Computed values

| Compound | Space group | System | Theory | Remark | Result | experiment |
|---|---|---|---|---|---|---|
| NaNbN2 | Fd-3m | - | r2SCAN+rVV10 | - | formation energy -0.98 eV per atom | - |
| K₃AuSn₄ | Pmmn, no. 59 | temperature: 300 | Boltzmann equation in PET-MAD, on a structure that the potential relaxed and DFT didn't | - | share of the lattice thermal conductivity that is tunnelling between modes at 300 K by the Boltzmann equation in a learned potential 10 %; share of the heat-carrying phonons' scattering that is by four-phonon collisions at 300 K by the Boltzmann equation in a learned potential 11 %; free path beyond which half of the heat is carried at 300 K by the Boltzmann equation in a learned potential 16.4 nm | - |
| La₈Pt₃Au₃ | R32, no. 155 | - | r2SCAN | - | formation energy -0.93 eV per atom | - |
| Na2ZnS2 | Ibam | temperature: 300, bands: hse06, carriers: holes, doping: 19 | strained cells' stresses (r2SCAN) | - | longitudinal modulus, as AMSET was given it 57 GPa | - |
| KBO2 | R-3c | gap: G0W0 | the Bethe-Salpeter equation (on r2SCAN's bands, from G0W0's gap) | - | calculated photon energy of the first bright exciton (counted from G0W0's gap) 7.00 eV | - |
| SrTeO3 | Ama2 | - | DD-r2SCANH with spin-orbit coupling | - | excess of the least direct gap over the band gap by DD-r2SCANH 0.02 eV | - |
| Sr₃V₂O₈ | R3̄m, no. 166 | - | DD-r2SCANH with spin-orbit coupling | - | excess of the least direct gap over the band gap by DD-r2SCANH 0.20 eV | - |
| Ba₃AgCuO₅ | C2/c, no. 15 | - | HSE06 | - | calculated band gap 1.48 eV | - |
| Na₂PdC₂ | P3̄m1, no. 164 | - | r2SCAN | without LO-TO splitting | highest zone-center phonon frequency 1887 cm⁻¹ | highest zone-centre phonon 1862 cm⁻¹ (powder, Raman) |
| Cs2PO3 | C2/m | - | r2SCAN | - | density 4.09 g/cm³; energy above competing phases 55 meV/atom; cohesive energy 4.46 eV/atom | - |
| ZnIn₂Se₂S₂ | C2, no. 5 | - | r2SCAN | - | mean electron effective mass 0.19 electron masses | - |
| BaFeO2F | P4/mmm | - | r2SCAN | - | holes' distance to the next band at their edge 1.37 eV; electrons' least distance to the next band, among the states near their edge 0.00 eV; holes' least distance to the next band, among the states near their edge 1.12 eV | - |
| Mg5HgGa3Al | R3m | - | r2SCAN | - | volume 19.1 Å³ per atom | - |
| KNbO2F2 | P21/m | gap: G0W0 | the Bethe-Salpeter equation (on r2SCAN's bands) | - | binding energy of the lowest singlet exciton by the Bethe-Salpeter equation 2.044 eV; height of the first bright exciton above the lowest singlet 567 meV; total oscillator strength of the first bright exciton 2.89 per nm³; best-polarised oscillator strength of the first bright exciton 8.7 per nm³; height of the lowest singlet exciton above the lowest triplet 175.4 meV | - |
| C14 Laves phase ScTc₂ | P6₃/mmc, no. 194 | - | PBEsol | - | density 8.12 g/cm³; states at Fermi level 1.13 per eV per atom | - |
| PdSb₂ | Pnnm, no. 58 | - | r2SCAN | - | density 8.10 g/cm³; energy above competing phases -42 meV/atom; cohesive energy 3.41 eV/atom; states at Fermi level 0.41 per eV per atom | PdSb2 (pyrite, Pa-3): density 8.625 g/cm³ (298 K) |
| Na₃PtH₃Cl | Pmmm, no. 47 | - | r2SCAN | - | net magnetic moment 0.00 μB per atom | - |
| NaPF₆ | R3̄, no. 148 | - | r2SCAN+rVV10 | - | net magnetic moment 0.00 μB per atom | - |
| Li2BaMg2Ge2 | R-3m | - | r2SCAN+rVV10 | - | volume 22.6 Å³ per atom | volume 22.88 Å³/atom (298 K, diffraction) |
| ordered TlI₀.₅Br₀.₅ | Pmma, no. 51 | - | rev-vdW-DF2 | - | formation energy -0.73 eV per atom | - |
| NaLiNb2O6 | R3 | - | the Bethe-Salpeter equation (on r2SCAN's bands) | - | binding energy of the lowest singlet exciton by the Bethe-Salpeter equation 0.769 eV; height of the first bright exciton above the lowest singlet 108 meV; separation of the lowest singlet from the first that isn't dark 108 meV; total oscillator strength of the first bright exciton 0.18 per nm³; best-polarised oscillator strength of the first bright exciton 0.3 per nm³; height of the lowest singlet exciton above the lowest triplet 212.9 meV | - |
| MoO₂S | Amm2, no. 38 | - | r2SCAN+D4 | - | holes' least distance to the next band, among the states near their edge 0.49 eV; hole mass in the lightest direction 0.72 mₑ; hole mass in the heaviest direction 2.78 mₑ; holes' distance to the next band at their edge 0.65 eV; mean mass of the heavier carrier 1.42 mₑ | - |
| HgBr₂ | R3̄m, no. 166 | - | HSE06 | - | calculated band gap 2.64 eV | HgBr2 (Cmc21): band gap 3.6 eV |
| MgClF | P4/nmm, no. 129 | - | r2SCAN | - | electronic permittivity 2.69; lowest optical vibration at Γ 60 cm⁻¹; highest vibration at Γ, with the longitudinal shift 528 cm⁻¹; mean frequency of the polar vibrations 69 cm⁻¹ | - |
| Pd₃Tl₂Se₂ | R3̄m, no. 166 | - | r2SCAN | - | plasma energy in r2SCAN 3.01 eV; resistivity at 300 K of a square wire 8 nm wide in r2SCAN 104.0 μΩ cm; phonon-limited resistivity at 77 K by Ziman's formula in r2SCAN 17.38 μΩ cm; rise of the phonon-limited resistivity with temperature at 300 K in r2SCAN 0.34 % per K; Drude lifetime of the electrons at 300 K in r2SCAN 6.8 fs; ratio of the highest to the lowest resistivity by direction 1.05 | - |
| Na₈PdBi₇Sb₂ | P4/mmm, no. 123 | - | r2SCAN+rVV10, from the optical spectrum | - | plasma energy of the free electrons 6.89 eV | - |
| Co3Ge7 | Im-3m | - | a learned potential, quasi-harmonic to first order, on a structure that the potential relaxed and DFT didn't | - | mean linear thermal expansion at 300 K by a learned potential 13.6 10⁻⁶/K; mean linear thermal expansion from 300 to 1000 K by a learned potential 14.3 10⁻⁶/K; mean Grüneisen parameter at 300 K by a learned potential 1.95; thermal pressure coefficient at 300 K by a learned potential 5.17 MPa/K; thermal expansion along a at 300 K by a learned potential 13.6 10⁻⁶/K; thermal expansion along b at 300 K by a learned potential 13.6 10⁻⁶/K | - |
| K₂Sn₂BiAs | Pca2₁, no. 29 | - | r2SCAN | - | density 4.73 g/cm³; energy above competing phases 7 meV/atom; cohesive energy 2.65 eV/atom | - |
| LuCoC₂ | Amm2, no. 38 | - | r2SCAN | - | density 9.50 g/cm³; energy above competing phases -51 meV/atom; cohesive energy 6.44 eV/atom; states at Fermi level 0.38 per eV per atom | - |
| Ca₂InTe₂I₃ | P3m1, no. 156 | - | r2SCAN+rVV10 | - | volume 38.5 Å³ per atom | - |
| Na₃MoO₄Cl | P4/nmm, no. 129 | - | r2SCAN | - | density 2.98 g/cm³; energy above competing phases 1 meV/atom; cohesive energy 4.60 eV/atom | - |
| Sc₃PbN | Pm3̄m, no. 221 | - | r2SCAN | - | density 6.61 g/cm³; energy above competing phases 10 meV/atom; cohesive energy 5.13 eV/atom; states at Fermi level 0.62 per eV per atom | - |